Calculated properties

Formula & Space group & Case & Theory & Remark & Result & measured \\
\hline
SnCSi₂O₈ & C2 & - & SCAN & - & calculated band gap 3.4 eV & - \\
Hf₂CoPt₃Si₄ & C222 & - & LAK & - & N(E) within ~0.2 eV of E_F 0.418 states/eV per atom; spin polarization near the Fermi level 9.71 %; largest on-site spin moment 1.288 Bohr magnetons & - \\
hexagonal close-packed zirconium & - & (101̄0) biaxial strain, ε = +3% & PET-OMat-S (machine-learned potential) & without LO-TO splitting & highest-frequency Γ mode without LO–TO splitting 114 cm-1 & - \\
VCrN2 & P4/mmm & - & SevenNet-l3i5 (machine-learned potential) & without LO-TO splitting & highest-frequency Γ mode without LO–TO splitting 512 cm-1 & - \\
AlGaB₄N₆ & Pm & (001) biaxial strain, ε = -2% & HSE06@PBE & - & calculated band gap 3.9 eV & - \\
NaLiMn₂S₄ & Pm & - & PBE & - & heat of formation -0.7 eV atom⁻¹ & - \\
HfVSiGe & Pmm2 & (001) biaxial strain, ε = +3.6% & PET-MAD-S 1.6 (machine-learned potential) & doubtful: it relaxed to a cell whose proportions differ from the given one's by over 8% & E(ε) − E(0) 12.08 meV atom⁻¹; average in-plane stress (tensile positive) 3.798 GPa & - \\
Nb3Mo3Al2 & R32 & - & PBEsol & - & volume 16 Å^3/atom & - \\
EuNi₂As₂ & I4/mmm & - & PBE & - & density ρ 8.132 g/cm3; average nearest-neighbor distance ⟨d_NN⟩ 2.539 Å; unit-cell edge length a 4.109 Å; c-axis length 10.14 Å; mean distance between the nickel site and the 4 closest atoms 2.372 Å & a = 4.101, c = 10.047 Å (tetragonal ThCr2Si2 type, single crystal, 2 K, single-crystal neutron diffraction) \\
Cr₂O₃S₃ & Cmm2 & - & PBE+D3(BJ) & - & heat of formation -0.8 eV atom⁻¹ & - \\
hcp Li & P63/mmc & - & PET-MAD-S 1.6 (machine-learned potential) & - & arithmetic mean of the Voigt and Reuss shear moduli 5.68 GPa; Young's modulus (Voigt–Reuss–Hill average) 14.94 GPa; elastic constant C11 22.88 GPa; elastic constant C12 14.07 GPa; elastic constant C13 3.81 GPa; elastic constant C33 31.22 GPa & Li (bcc, Im-3m): Young's modulus = 11 GPa (298 K); Li (β (bcc, A2), Im-3m): shear modulus = 4.2 GPa \\
Sn3Si7 & R3m & - & MACE-MPA-0 (machine-learned potential) & - & frequency of the lowest Γ-point optical mode (negative values denote imaginary frequencies) 45.43 cm-1 & - \\
PbGeSiS₆ & P2 & - & PBE & doubtful: the gap is so narrow that the bands may be inverted & hole eff. mass (directional harmonic avg.) 0.736 m_e & - \\
Mn₃Fe₃Sn₂ & P6̄m2 & - & PBEsol & - & heat of formation 0.1 eV atom⁻¹ & - \\
Y2AlN3 & Immm & - & PBEsol & - & volume 13 Å^3/atom & - \\
RhAgCuAl & F-43m & - & MS2 & - & calculated band gap 0.0 eV & - \\
Ag4FCl3 & P4/mmm & -0.5% biaxial strain in the (110) plane & PBEsol & - & average electron effective mass 0.28 m_e & - \\
ordered Ta₀.₅Nb₀.₅Al₃ & C2/m & +2.4% [001] uniaxial strain & PBEsol & - & N(E) within ~0.4 eV of E_F 0.177 states/eV per atom; E(ε) − E(0) 6.866 meV atom⁻¹; σ (uniaxial, tension positive) 5.820 GPa & - \\
ordered Mg₀.₈Cd₀.₂O & Immm & - & SevenNet-l3i5+D3(BJ) (machine-learned potential) & - & volume 10 Å^3/atom & - \\
TiIrCo2 & P4/mmm & - & MACE-MPA-0 (machine-learned potential) & - & B_0 208 GPa & - \\
hexagonal Ni2In & P63/mmc & - & PBEsol & doubtful & N(E) within ~0.2 eV of E_F 0.639 states/eV per atom & - \\
8H-zinc sulfide & P6₃mc & - & Stillinger-Weber (force field) & - & volume 20 Å^3/atom & volume = 19.71 Å³/atom (8-layer polytype, diffraction) \\
LiMg₇ & P6̄m2 & - & LDA & - & N(E) within ~0.2 eV of E_F 0.380 states/eV per atom & - \\
MnGeO₄ & Cmmm & - & mBJ & not the ground state & magnetic moment per atom 0.5 μ_B/atom & - \\
In₃ScO₆ & R3 & (0001) biaxial strain, ε = -2.25% & PBEsol & - & calculated min. direct gap 2.337 eV & - \\
zinc-blende potassium chloride & - & - & PBE & - & density ρ 1.401 g/cm3; average nearest-neighbor distance ⟨d_NN⟩ 3.062 Å; unit-cell edge length a 7.071 Å; shortest K–X distance (X any atom) 3.062 Å & KCl (cubic, Fm-3m): density = 1.984 g/cm³ (specific gravity) \\
ordered Hf₀.₂₅Zr₀.₇₅O₂ & P4̄2m & - & PBEsol & - & frequency of the lowest Γ-point optical mode (negative values denote imaginary frequencies) 98.52 cm-1; direction-averaged optical dielectric constant 5.482; long-wavelength refractive index n_∞ averaged over polarisation directions 2.341; extraordinary minus ordinary refractive index -0.120 & - \\
TaW3S7Se & P3m1 & - & PBE+D3(BJ) & - & N(E) within ~0.4 eV of E_F 0.176 states/eV per atom & - \\
TlGaZr₂O₆ & Amm2 & - & PBEsol & - & unit-cell edge length a 7.986 Å; unit-cell edge length b 5.737 Å; c-axis length 6.223 Å; density ρ 6.436 g/cm3; average nearest-neighbor distance ⟨d_NN⟩ 2.041 Å & - \\
SrLuAl₄Ge₄ & P2/m & - & PBE & - & volume 22 Å^3/atom & - \\
GaCu3 & Pm-3m & - & PBE & - & N(E) within ~0.2 eV of E_F 0.302 states/eV per atom; avg. Fermi velocity v_F 10.70 10⁵ m/s & - \\
PdAuAl4 & R-3m & at 10 GPa & r2SCAN & - & N(E) within ~0.2 eV of E_F 0.316 states/eV per atom & - \\